Computed values

crystal	symmetry	case	functional	remark	calculated band gap [eV]	experiment
monoclinic Na2LaBiTe4	P2/m, #10	-	HSE	-	1.79	-
tetragonal BaBiO2Br	I4mm, #107	-	TASK	-	2.87	-
trigonal Ca2SnTe3	P-3m1, #164	-	HSE	-	1.78	-
SnGeSTe	Cm	-	HSE	-	0.69	-
HfS3	P21/m	+3.6% shear strain between [100] and [010]	LDA	-	0.72	unstrained HfS3 (ZrSe3 type, P21/m): optical gap 2.8 eV (optical absorption)
trigonal Hg4SnGe3S4	P3m1, #156	-	GGA-PBEsol	-	0.00	-
AgAlO2	P63/mmc	-1.5% biaxial strain in the (11-20) plane	r²SCAN	-	2.04	unstrained AgAlO2 (β, cristobalite type): band gap 2.95 eV
CdI2-type HfS2	-	+0.75% uniaxial strain along [11-20]	r2SCANh	-	1.91	unstrained HfS2 (CdI2-type layered hexagonal, P-3m1): band gap 2.01 eV (single crystal, 300 K, optical absorption)
tetragonal Y3Si2	P4/mbm, #127	on the lattice of Sc3Si2	BEEF-vdW	-	0.00	-
orthorhombic MgCdPtO4	Imma, #74	-	r²SCAN	-	1.37	-
monoclinic NbOClBr2	C2, #5	-2.4% uniaxial strain along [100], other dimensions held	r2SCAN+D3(BJ)	-	2.33	-
tetragonal AgAu	P4/nmm, #129	on the lattice of AgIn	GGA-PBEsol	-	0.00	-
trigonal Fe2Ga2S5	P-3m1, #164	-	r²SCAN	not the ground state; doubtful: the run may have ended in a false, metastable or unconverged electronic or spin state	0.00	-
cubic ZrNbV4	F-43m, #216	-1% uniaxial strain along [111]	GGA-PBEsol	-	0.00	-
orthorhombic ZrWSi	Pnma, #62	-	HISS	-	0.00	-
trigonal Sc3Ag2Al	P-3m1, #164	-	HSE	-	0.00	-
rhombohedral Al3BP4	R3m, #160	-	HISS	-	2.18	-
Zr2Ag3	P4/nmm	+2% biaxial strain in the (100) plane	HSE	-	0.00	-
Mg2Si	Fm-3m	+3% biaxial strain in the (110) plane, other dimensions held	HSE	-	0.48	unstrained Mg2Si (antifluorite, Fm-3m): band gap 0.78 eV
tetragonal CaNiSn2Ge	I4mm, #107	-	HSE	-	0.00	-
MgSiO3 post-perovskite	-	-	HSE	-	7.02	MgSiO3 (enstatite, Pbca): band gap 8.8 eV (300 K, normal-incidence specular reflectance)
hexagonal ordered Ba0.5Ca0.5	P63/mmc, #194	on the lattice of BaSr	HISS+SOC	-	0.00	-
monoclinic Sb4O2S2TeSe	Cm, #8	+2% uniaxial strain along [010]	r2SCAN+D3(BJ)+SOC	-	0.94	-
tetragonal ordered ZnS0.75Se0.25	P-4m2, #115	-	DD-RSH-CAM	-	3.68	-